Simulation summary

We ran GGA-PBEsol on zinc-blende FeN (F-43m) (-2.4% biaxial strain in the (001) plane) (remark: without LO-TO splitting) and found that its highest Γ-point phonon frequency is 676 cm-1. We ran r2SCAN meta-GGA on ordered GeSe₀.₅Te₀.₅ (P4/mmm) (remark: without LO-TO splitting) and found that its highest Γ-point phonon frequency is 90 cm-1. When InAl₂NP₂ (I-4m2) is calculated with DFT-LDA (remark: without LO-TO splitting), the highest Γ-point phonon frequency is 490 cm-1. We ran PET-OMat-S (machine-learned potential) on In7GaAs6Sb2 (Pm) (remark: without LO-TO splitting) and found that its highest Γ-point phonon frequency is 222 cm-1. We ran PET-OMat-S (machine-learned potential) on Zr₂TaN₃ (zirconium tantalum nitride) (P-3m1) (remark: without LO-TO splitting) and found that its highest Γ-point phonon frequency is 516 cm-1. We ran DFT-LDA on tetragonal rutile tin(IV) oxide (shear strain of +3.6% between the [001] and [100] directions) (remark: without LO-TO splitting) and found that its highest Γ-point phonon frequency is 750 cm-1. In experiments on unstrained SnO2 (rutile, P42/mnm), the highest zone-centre phonon is 777 cm⁻¹ (single crystal, B2g mode). We ran PET-OMat-S (machine-learned potential) on CoNiIn (P3m1) (remark: without LO-TO splitting) and found that its highest Γ-point phonon frequency is 236 cm-1. When MgAl₂HfO₆ (magnesium aluminum hafnium oxide) (P4/mmm) is calculated with MACE-MPA-0 (machine-learned potential) (remark: without LO-TO splitting), the highest Γ-point phonon frequency is 841 cm-1. When rock-salt magnesium monosulfide ([001] axis strained uniaxially by -0.5%) is calculated with GGA-PBEsol (remark: without LO-TO splitting), the highest Γ-point phonon frequency is 256 cm-1. Measurements on unstrained MgS (Fm-3m) find a highest zone-centre phonon of 240 cm⁻¹ (infrared spectroscopy). We ran MACE-MPA-0 (machine-learned potential) on CuInSSe (Pmm2) ([100] axis strained uniaxially by -1.5%) (remark: without LO-TO splitting) and found that its highest Γ-point phonon frequency is 267 cm-1. We ran vdW-DF-cx on wurtzite CdS (P63mc) (remark: without LO-TO splitting) and found that its highest Γ-point phonon frequency is 294 cm-1. Measurements on CdS (F-43m) find a highest zone-centre phonon of 246 cm⁻¹ (film, 4.1 nm, 100 K, in situ resonant Raman). When ScTiN₂ (scandium titanium nitride) (P4/mmm) (5 GPa) is calculated with GGA-PBEsol (remark: without LO-TO splitting), the highest Γ-point phonon frequency is 624 cm-1. When ordered MoSe₁.₅Te₀.₅ (P3m1) (-1% (0001) biaxial strain) is calculated with PET-OMAD-S+D3(BJ) (machine-learned potential) (remark: without LO-TO splitting), the highest Γ-point phonon frequency is 353 cm-1. We ran GGA-PBE on zinc-blende cadmium(II) telluride (F-43m) (remark: without LO-TO splitting) and found that its highest Γ-point phonon frequency is 131 cm-1. In the lab, it shows a highest zone-centre phonon of 141 cm⁻¹ (Raman scattering). When V6PtPd (P4/mmm) is calculated with MACE-MPA-0 (machine-learned potential) (remark: without LO-TO splitting), the highest Γ-point phonon frequency is 246 cm-1. We ran MACE-MPA-0 (machine-learned potential) on LiIrAl2 (Fm-3m) (remark: without LO-TO splitting) and found that its highest Γ-point phonon frequency is 440 cm-1. We ran GGA-PBEsol on InGaAl₂O₆ (indium gallium aluminum oxide) (R3) (remark: without LO-TO splitting) and found that its highest Γ-point phonon frequency is 690 cm-1. When KF (Fm-3m) (-2% uniaxial strain along [001]) is calculated with PBE+D3(BJ) (remark: without LO-TO splitting), the highest Γ-point phonon frequency is 215 cm-1. As measured, unstrained KF (Fm-3m) has a highest zone-centre phonon of 185.8 cm⁻¹. We ran GGA-PBE on a 2D sheet of NbSSe (+2% in-plane biaxial strain) (remark: without LO-TO splitting) and found that its highest Γ-point phonon frequency is 344 cm-1. When GaS (gallium monosulfide) (P-6m2) is calculated with PBE+D3(BJ) (remark: without LO-TO splitting), the highest Γ-point phonon frequency is 360 cm-1. When GaS (β, P63/mmc) is measured, the highest zone-centre phonon is 359.9 cm⁻¹ (298 K, A1g mode, Raman). When zinc-blende HgSe (F-43m) (+1.5% biaxial strain in the (001) plane) is calculated with GGA-PBE (remark: without LO-TO splitting), the highest Γ-point phonon frequency is 114 cm-1. In the lab, unstrained HgSe (F-43m) shows a highest zone-centre phonon of 132 cm⁻¹ (far-infrared reflectivity). We ran DFT-LDA on Zn4P3 (R-3m) (remark: without LO-TO splitting) and found that its highest Γ-point phonon frequency is 237 cm-1. When HfSi2C2Sn (P3m1) is calculated with PET-MAD-S 1.6 (machine-learned potential) (remark: without LO-TO splitting), the highest Γ-point phonon frequency is 795 cm-1. When TiAl (P-6m2) (-1.6% biaxial strain in the (11-20) plane) is calculated with EAM (force field) (remark: without LO-TO splitting), the highest Γ-point phonon frequency is 294 cm-1. When Ga₂AlAs₂Sb (P3m1) is calculated with GGA-PBEsol (remark: without LO-TO splitting), the highest Γ-point phonon frequency is 330 cm-1. We ran MACE-MPA-0 (machine-learned potential) on Zr6NbGeO16 (C2) (remark: without LO-TO splitting) and found that its highest Γ-point phonon frequency is 746 cm-1. When Ca₂PH (P3m1) is calculated with PET-OMat-S (machine-learned potential) (remark: without LO-TO splitting), the highest Γ-point phonon frequency is 872 cm-1. We ran DFT-LDA on PbSe (lead monoselenide) (Cmcm) ([100] axis strained uniaxially by -1.2%) (remark: without LO-TO splitting) and found that its highest Γ-point phonon frequency is 142 cm-1. When CrB-type calcium monosilicide is calculated with SevenNet-0 (machine-learned potential) (remark: without LO-TO splitting), the highest Γ-point phonon frequency is 294 cm-1. Experimentally, CaSi (Cmcm) has a highest zone-centre phonon of 355.9 cm⁻¹ (film, micro-Raman at room temperature). We ran GGA-PBE on NaGdO2 (I41/amd) (+3% biaxial strain in the (001) plane, other dimensions held) (remark: without LO-TO splitting) and found that its highest Γ-point phonon frequency is 393 cm-1. When PbFCl-type SrFCl ([100] axis strained uniaxially by +3%) is calculated with GGA-PBEsol (remark: without LO-TO splitting), the highest Γ-point phonon frequency is 305 cm-1. We ran PET-OMAD-S (machine-learned potential) on the W-Ti compound W₄Ti (I4/m) (remark: without LO-TO splitting) and found that its highest Γ-point phonon frequency is 281 cm-1.